DFT results

Formula & Space group & System & Method & Remark & Result & experiment \\
\hline
cubic K-Sr-Mg compound KSrMg$_4$ & F$\bar{4}$3m, no. 216 & - & MACE-MPA-0 (machine-learned potential) & - & shear modulus (Hill average) 12.16 GPa; Young's modulus (Hill average) 30.51 GPa; elastic constant C11 36.20 GPa; elastic constant C12 13.04 GPa; elastic constant C44 12.56 GPa; Poisson's ratio (Hill average) 0.255 & - \\
CdZnO2 & P-4m2 & - & PET-OMAD-S (machine-learned potential) & - & volume 13.8 Å³ per atom & - \\
tetragonal ordered Cd$_{0.5}$Zn$_{0.5}$Te & P$\bar{4}$m2, no. 115 & - & evGW0@PBEsol & - & calculated band gap 1.65 eV & - \\
tetragonal Ti-Mo compound Ti$_5$Mo$_3$ & P4/mmm, no. 123 & - & r2SCAN+SOC & - & formation energy -0.04 eV per atom & - \\
2H-silicon & - & - & B3LYP & - & calculated band gap 1.68 eV & band gap 1.2 eV (4-layer polytype, optical transmission) \\
InB4As5 & Imm2 & - & r²SCAN & - & volume 16.0 Å³ per atom & - \\
rhombohedral Zr-Ti-Mo-Cr compound ZrTi$_3$Mo$_6$Cr$_2$ & R3m, no. 160 & - & HSE06 & - & calculated band gap 0.00 eV & - \\
HfSiO4 & I41/amd & +1% uniaxial strain along [001] & SCAN+rVV10 & - & energy relative to the unstrained cell 1.232 meV/atom; uniaxial stress, positive in tension 3.937 GPa & - \\
trigonal sodium lithium tantalum sulfide (NaLiTa$_2$S$_4$) & P$\bar{3}$m1, no. 164 & - & mBEEF & - & volume 16.4 Å³ per atom & - \\
trigonal Rh-Al compound Rh$_2$Al$_3$ & P$\bar{3}$m1, no. 164 & - & MACE-MPA-0 (machine-learned potential) & - & lowest optical phonon at the zone centre (negative if imaginary) 160.8 cm⁻¹ & - \\
cubic Na$_4$Ca$_4$As$_3$P & P$\bar{4}$3m, no. 215 & - & PBEsol & - & volume 26.6 Å³ per atom & - \\
orthorhombic HfCl$_3$Br & Pmn2$_1$, no. 31 & - & rVV10 & without LO-TO splitting & highest zone-center phonon 376 cm⁻¹ & - \\
monoclinic RbTlTeSe$_4$ & Cm, no. 8 & lattice parameters set to KTlTeSe$_4$ values & LDA & - & calculated smallest direct gap 0.781 eV & - \\
tetragonal BaRu$_2$BP & I4mm, no. 107 & - & SevenNet-l3i5 (machine-learned potential) & - & volume 19.1 Å³ per atom & - \\
tetragonal W-Ru-Ni compound W$_2$RuNi & P4/mmm, no. 123 & - & r²SCAN & - & phonon-limited resistivity at 300 K 14.0 μΩ cm & - \\
orthorhombic barium strontium platinum germanide (BaSrPt$_2$Ge$_6$) & Amm2, no. 38 & - & r2SCAN+SOC & - & volume 21.1 Å³ per atom & - \\
orthorhombic WGeSi & Fdd2, no. 43 & - & PET-OMAD-S (machine-learned potential) & - & shear modulus (Hill average) 104.5 GPa; Young's modulus (Hill average) 267.1 GPa; Poisson's ratio (Hill average) 0.278; longitudinal speed of sound in a polycrystal 5.524 km/s; transverse speed of sound in a polycrystal 3.063 km/s; elastic Debye temperature 420.1 K & - \\
tetragonal iridium aluminum germanide (Ir$_5$Al$_4$Ge) & P4/mmm, no. 123 & under uniaxial strain of -1% in the [110] direction & r²SCAN & - & volume 13.6 Å³ per atom & - \\
orthorhombic InB$_6$P$_7$ & Imm2, no. 44 & - & r2SCAN+D3(BJ)-ATM & - & volume 13.0 Å³ per atom & - \\
4Hb-tantalum disulfide & - & under biaxial strain of -0.5% in the (0001) plane & HSEsol & - & calculated band gap 0.00 eV & - \\
RbCaSbCl6 & P312 & - & PBEsol & - & static dielectric constant 8.2 & - \\
HfTa3Pd2Si4 & Cm & - & optB88-vdW & - & density of states within about 0.4 eV of the Fermi level 0.323 states/eV per atom & - \\
dhcp palladium & - & - & LDA & - & volume 14.2 Å³ per atom & Pd (Fm-3m): volume 14.71 Å³/atom (diffraction) \\
GeIBr & Pmn21 & - & LDA & - & volume 31.0 Å³ per atom & - \\
rhombohedral scandium gallium aluminum nitride (Sc$_3$GaAlN$_5$) & R3m, no. 160 & under uniaxial strain of +3% in the [0001] direction & HSE06 & - & calculated band gap 3.25 eV & - \\
trigonal Sr-Lu-Zn-Ga compound SrLuZn$_2$Ga$_2$ & P$\bar{3}$m1, no. 164 & - & HSE06 & doubtful: it includes the strain energy of another functional's geometry & formation energy -0.50 eV per atom & - \\
tetragonal calcium cobalt aluminum silicide (CaCoAlSi$_2$) & I$\bar{4}$m2, no. 119 & - & HSE06 & without LO-TO splitting & highest zone-center phonon 445 cm⁻¹ & - \\
Hf2Ti2BiSb & I4mm & - & r²SCAN & - & density of states within about 0.4 eV of the Fermi level 0.653 states/eV per atom & - \\
tetragonal Hf-Ga-Al compound HfGa$_2$Al & I4/mmm, no. 139 & lattice parameters set to TaGa$_2$Al values & HSE06 & - & density of states within about 0.2 eV of the Fermi level 0.226 states/eV per atom; mean Fermi velocity 8.726 10⁵ m/s & - \\
cubic niobium iridium silicide (NbIrSi) & F$\bar{4}$3m, no. 216 & - & PBE0+SOC & - & Poisson's ratio (Hill average) 0.307; longitudinal speed of sound in a polycrystal 5.964 km/s; transverse speed of sound in a polycrystal 3.145 km/s; elastic Debye temperature 406.6 K & - \\
trigonal ordered Hg$_{0.125}$Zn$_{0.875}$S & P3m1, no. 156 & - & PBEsol+U & - & calculated smallest direct gap 0.999 eV & - \\
Ca4NAsTe & Cmcm & - & r²SCAN & - & formation energy -1.47 eV per atom & - \\